Q: What does r²SCAN give for Ruddlesden–Popper Sr$_{3}$Sn$_{2}$O$_{7}$ (space group Cmc2$_{1}$, orthorhombic)?
A: The mean atomic volume is 14.2 Å³ per atom.
Experimentally, Sr3Sn2O7 (Cmcm) has a volume of 14.12 Å³/atom (diffraction).

Task: estimate the HSE06 result for ScAl$_{7}$N$_{8}$ (scandium aluminum nitride) (space group Cm, monoclinic).
Answer: mean atomic volume 10.8 Å³ per atom

Task: estimate the r²SCAN+U result for LiMo$_{2}$O$_{4}$ (lithium molybdenum oxide) (space group Imma, orthorhombic).
Answer: mean atomic volume 11.9 Å³ per atom

Q: What does GGA-PBEsol give for TaNbC$_{2}$ (tantalum niobium carbide) (space group R$\bar{3}$m, rhombohedral)?
A: The mean atomic volume is 11.0 Å³ per atom.

Task: estimate the r²SCAN result for the K-Au-In compound KAu$_{3}$In$_{4}$ (space group C2/m, monoclinic).
Answer: mean atomic volume 24.1 Å³ per atom

Task: estimate the r²SCAN result for TiSnSi (titanium tin silicide) (space group C2/c, monoclinic).
Answer: mean atomic volume 17.7 Å³ per atom

Task: estimate the r²SCAN result for the Gd-Cd-Ga compound GdCdGa (space group P$\bar{6}$2m, hexagonal).
Answer: mean atomic volume 22.5 Å³ per atom

Q: What does HSE06 give for Cu2ZnSiTe2Se2 (space group C2)?
A: The mean atomic volume is 24.2 Å³ per atom.

Q: What does r²SCAN give for fluorite-type CoSi2 (space group Fm-3m)?
A: The mean atomic volume is 12.5 Å³ per atom.
Experimentally, it has a volume of 12.87 Å³/atom (diffraction).

Task: estimate the r²SCAN result for LiMgBN2 (space group I-4m2).
Answer: mean atomic volume 12.6 Å³ per atom

Task: estimate the r²SCAN result for KTaO(P$_{2}$O$_{7}$) (space group P2$_{1}$/c, monoclinic).
Answer: mean atomic volume 14.9 Å³ per atom

Q: What does r²SCAN give for CaFe$_{3}$O$_{5}$ (calcium iron oxide) (space group Cmcm, orthorhombic)?
A: The mean atomic volume is 10.5 Å³ per atom.
In experiments on it, the volume is 10.62 Å³/atom (diffraction).

Q: What does r²SCAN+rVV10 give for KCuHfS$_{3}$ (potassium copper hafnium sulfide) (space group Cmcm, orthorhombic)?
A: The mean atomic volume is 20.8 Å³ per atom.

Q: What does r²SCAN give for Fe$_{3}$GaSi$_{2}$ (iron gallium silicide) (space group P6/mmm, hexagonal)?
A: The mean atomic volume is 13.5 Å³ per atom.

Q: What does r²SCAN give for Ca$_{2}$HgCdSe$_{4}$ (calcium mercury cadmium selenide) (space group I$\bar{4}$2m, tetragonal)?
A: The mean atomic volume is 32.1 Å³ per atom.

Q: What does r²SCAN give for VFe3Si2 (space group C2/m) (no spin)?
A: The mean atomic volume is 10.6 Å³ per atom.

Q: What does r²SCAN+rVV10 give for Zn$_{4}$TeS$_{3}$ (space group Pmn2$_{1}$, orthorhombic)?
A: The mean atomic volume is 21.3 Å³ per atom.

Task: estimate the r²SCAN result for Mg2Al3CrS8 (space group R-3m).
Answer: mean atomic volume 18.8 Å³ per atom

Q: What does GGA-PBEsol give for LaCu6Ag6 (space group Immm)?
A: The mean atomic volume is 15.5 Å³ per atom.

Q: What does r²SCAN give for the Hf-Ti compound HfTi$_{3}$ (space group P6$_{3}$/mmc, hexagonal)?
A: The mean atomic volume is 18.6 Å³ per atom.

Q: What does r²SCAN give for orthorhombic calcium zirconium trioxide (space group Pnma, orthorhombic)?
A: The mean atomic volume is 12.9 Å³ per atom.
When it is measured, the volume is 12.87 Å³/atom (diffraction).

Q: What does r²SCAN give for Ti$_{3}$Nb$_{2}$B$_{6}$ (titanium niobium boride) (space group Cmmm, orthorhombic)?
A: The mean atomic volume is 10.3 Å³ per atom.

Task: estimate the r²SCAN result for the Y-Ga-Sn compound Y$_{5}$GaSn$_{2}$ (space group I4/mcm, tetragonal).
Answer: mean atomic volume 27.4 Å³ per atom

Q: What does r²SCANh give for Bi$_{2}$TiO$_{5}$ (bismuth titanium oxide) (space group Cmc2$_{1}$, orthorhombic)?
A: The mean atomic volume is 15.5 Å³ per atom.